PBEsol predicts that SeO2 (P41212) has an average ε∞ of 5.397, a direction-averaged n(0) of 2.323 and a ne − no of 0.125. Experimentally, SeO2 (P42/mbc) has a refractive index of 1.76 (at 589 nm) and a size of the birefringence of 0.03 (at 589 nm).
HSE06 gives Sc4HfGeSi2O14 (Cm) a calculated energy band gap of 6.37 eV.
PET-OMAD-S+D3(BJ) (machine-learned potential) gives LiAlSi2N4 (I-4) a Hill-averaged shear modulus GH of 116.9 GPa, a Young's modulus (Voigt–Reuss–Hill average) of 291.1 GPa, an elastic stiffness c11 of 292.2 GPa, an elastic stiffness c12 of 120.3 GPa, an elastic stiffness c13 of 156.2 GPa and an elastic stiffness c33 of 263.8 GPa.
MACE-MPA-0 (machine-learned potential) gives HfCrC2 (R-3m, No. 166) a ΔHf of -0.40 eV per atom.
PBEsol predicts that Ruddlesden-Popper Sr2MoO4 (external pressure of 2 GPa) has a unit-cell parameter a of 3.864 Å, a cell parameter along the c axis of 12.78 Å, a volumetric mass density of 5.836 g/cm³, a mean nearest-neighbour distance of 2.110 Å, a shortest bond length from O to its first coordination sphere of 1.932 Å and a largest O–ligand distance in the first coordination shell of 2.093 Å. Measurements on Sr2MoO4 (K2NiF4 type, tetragonal, I4/mmm) at ambient pressure find a = 3.917, c = 12.859 Å (powder X-ray diffraction).
r2SCAN predicts that ZrWNi (Imma) (spins alternating (001) planes) has a total magnetic moment per atom of 0.00 Bohr magnetons per atom.
MS2 predicts that Mn3FeP4 (Pm) has a total magnetic moment per atom of 0.60 Bohr magnetons per atom.
MACE-MPA-0 (machine-learned potential) gives In2Ga2N3As (Pmm2, No. 25) ((100) biaxial strain, ε = +1.5%) an average volume per atom of 16.6 Å³/atom.
PET-OMat-S (machine-learned potential) predicts that LiAsCr4O8 (I-4m2) (-1% biaxial strain in the (001) plane) (remark: doubtful) has an energy relative to the unstrained structure of 1.457 meV per atom and a half-trace of the in-plane stress tensor (compression negative) of -1.991 GPa.
AM05 gives NbWCo4 (F-43m, No. 216) (uniaxially strained by +3% along [001]) (remark: doubtful) a total magnetic moment per atom of 0.00 Bohr magnetons per atom.
MACE-MPA-0+D3(BJ) (machine-learned potential) predicts that Y2SiGeO7 (Cm, No. 8) has an average volume per atom of 13.7 Å³/atom.
PBE gives InGaZnO4 (R3m, No. 160) ((0001) biaxial strain, ε = +1.5%) an effective mass of electrons of 0.18 m₀. Experimentally, unstrained InGaZnO4 (amorphous) has an electron mass of 0.34 m_e.